First-principles data

Crystal & Space group & System & measured & Method & Result \\
\hline
orthorhombic GeSiCSn & Pmn2_1 & -1% uniaxial strain along [001] & - & MACE-MPA-0 (machine-learned potential) & atomic volume 19 Å³ per atom \\
tetragonal Pb3STe2 & I4/mmm & - & - & DFT (r2SCAN) & atomic volume 32 Å³ per atom \\
2H delafossite AgInO2 & - & - & AgInO2 (R-3m): volume 14.63 Å³/atom (diffraction) & DFT (PBEsol) & atomic volume 15 Å³ per atom \\
tetragonal HfGeSi4N8 & I-4 & - & - & DFT (PBE) & atomic volume 11 Å³ per atom \\
WS2 & - & isolated sheet, +1.5% uniaxial strain along a shortest lattice vector & - & GFN1-xTB (tight binding) & energy relative to the unstrained structure 2.237 meV atom⁻¹; uniaxial stress as force per unit width (positive for tension) 1.578 N/m \\
tetragonal ordered Cd0.5Hg0.5Se & P-4m2 & -4.5% biaxial strain in the (001) plane, other dimensions held & - & DFT (PBE) & avg. in-plane stress (+ = tension) -5.191 GPa \\
Ag3Zn3Ge2 & Pmm2 & +1.6% biaxial strain in the (001) plane & - & PET-OMAD-S (machine-learned potential) & energy relative to the unstrained structure 2.280 meV atom⁻¹; avg. in-plane stress (+ = tension) 1.404 GPa \\
SnSi4C5 & P3m1 & - & - & DFT (PBEsol) & atomic volume 11 Å³ per atom \\